First-principles data

[PBEsol] ordered In0.8Al0.2P0.4Sb0.6 (R3m, #160): formation energy = -0.08 eV/atom
[PET-OMAD-S (machine-learned potential)] Al3PAs2 (I-4m2, #119): formation energy = -0.47 eV/atom
[PET-OMat-S (machine-learned potential)] InBBi2 (R3m, #160): formation energy = 0.55 eV/atom
[rev-vdW-DF2] TiBeCTe (R3m, #160): formation energy = 0.24 eV/atom
[PBEsol] yttrium tantalate (P21/c, #14) (remark: doubtful: it includes the strain energy of another functional's geometry): formation energy = -3.43 eV/atom; vs expt.: YTaO4 (M' monoclinic, P2/c): formation enthalpy -2067 kJ/mol, or -3.571 eV/atom (powder, 298 K, oxide melt solution calorimetry with literature oxide enthalpies)
[PET-OMat-S+D3(BJ) (machine-learned potential)] ZrPtSe4 (P2/m): formation energy = -0.76 eV/atom
[PBEsol] Sr2TiMnO6 (Fm-3m) (remark: not the ground state): formation energy = -2.85 eV/atom
[PET-OMAD-S (machine-learned potential)] ordered Sc2Se1.5Te1.5, 2D form: formation energy = -1.42 eV/atom
[PET-OMat-S (machine-learned potential)] SnGe15 (P3m1): formation energy = 0.02 eV/atom
[PBEsol] Ge2Si9C (P3m1, #156): formation energy = 0.19 eV/atom
[PET-OMat-S (machine-learned potential)] Ni3Fe3C2 (C2, #5): formation energy = 0.06 eV/atom
[MACE-MPA-0 (machine-learned potential)] Ga3AgSm (I-4m2, #119): formation energy = -0.47 eV/atom
[revPBE] NbTi2VO8 (Cmm2) (remark: doubtful: it includes the strain energy of another functional's geometry): formation energy = -2.75 eV/atom
[PBEsol] Ga2V (P6222, #180): formation energy = -0.06 eV/atom
[PET-OMat-S (machine-learned potential)] WTiN2 (Pmm2, #25): formation energy = -1.06 eV/atom
[SevenNet-l3i5 (machine-learned potential)] ordered Mg0.6Cd0.4O (I4/mmm, #139): formation energy = -1.91 eV/atom